Task: estimate the PBEsol result for the (110) facet of CsTlClBr (P4mm) (13.7 Å thick layer).
Answer: ionisation energy 5.22 eV

Q: What does PBE+D4 give for the (0001) facet of GaInO3 (R-3) (14.1 Å thick layer)?
A: The ionisation energy is 6.14 eV.

Q: What does PBEsol give for the (100) facet of tetragonal strontium hafnate (I4/mcm) (5.7 Å thick layer)?
A: The ionisation energy is 5.36 eV.

Q: What does PBE+D3(BJ) give for an atomically thin sheet of 2H beta-gallium selenide (1-layer slab)?
A: The ionisation energy is 5.86 eV.
As measured, GaSe (P-6m2) has an ionisation energy of 5.4 eV (ultraviolet photoemission in ultrahigh vacuum).

Task: estimate the vdW-DF-cx result for the (111) facet of Cu2O (cuprous oxide) (Pn-3m) (4.9 Å thick layer).
Answer: ionisation energy 5.30 eV
When it is measured, the ionisation energy is 5.62 eV (cuprite, simple cubic, (111) face, 300 K, photoemission with 6 eV laser light).

Q: What does PBEsol give for the (11-20) facet of ordered In0.5Al0.5Sb (R3m) (6.7 Å thick layer)?
A: The ionisation energy is 4.79 eV.

Task: estimate the PBE0@PBE result for the (001) surface of rock-salt KCl (Fm-3m) (12.5 Å film).
Answer: ionisation energy 7.66 eV
When KCl (Fm-3m) is measured, the ionisation energy is 8.72 eV (photoelectric threshold).

Task: estimate the PBE result for the (010) facet of HfSiO4 (hafnium silicate) (Cmmm) (6.6 Å thick layer).
Answer: ionisation energy 7.28 eV

Q: What does r²SCAN+D3(BJ) give for a sheet of Sb6SSe2Te6 (Cm) (1 layer) (remark: doubtful)?
A: The ionisation energy is 5.01 eV.

Q: What does HSE03 give for the (110) facet of c-boron nitride (9.0 Å thick layer)?
A: The ionisation energy is 7.43 eV.

Q: What does LDA give for an atomically thin sheet of ordered CdBr1.5Cl0.5?
A: The ionisation energy is 7.31 eV.

Task: estimate the PBE0@PBE result for an atomically thin sheet of ordered Hf0.5Zr0.5S2 (C2/m) (1-layer slab).
Answer: ionisation energy 7.26 eV

Task: estimate the PBE0@PBE result for the (010) facet of sinoite (disilicon dinitride oxide) (11.0 Å thick layer).
Answer: ionisation energy 7.93 eV

Task: estimate the LDA result for an atomically thin sheet of ordered CrCl1.5Br1.5 (R3) (1-layer slab) (remark: doubtful).
Answer: ionisation energy 6.26 eV

Task: estimate the PBE+D3 result for an atomically thin sheet of CdI2-type magnesium bromide (P-3m1) (4L).
Answer: ionisation energy 7.13 eV

Task: estimate the AM05 result for the (11-20) facet of Ca2PI (R-3m) (4.3 Å thick layer).
Answer: ionisation energy 3.53 eV